orthorhombic GeSi3O8 (space group No. 47), ε_[001] = -1.5%, uniaxial
functional: GGA-PBEsol
volume: 8.2 Å³/atom

omega-Ti, ε_[11-20] = -0.5%, uniaxial
functional: GFN1-xTB (tight binding)
volume: 18.2 Å³/atom
expt.: unstrained Ti (P63/mmc): volume 17.66 Å³/atom (diffraction)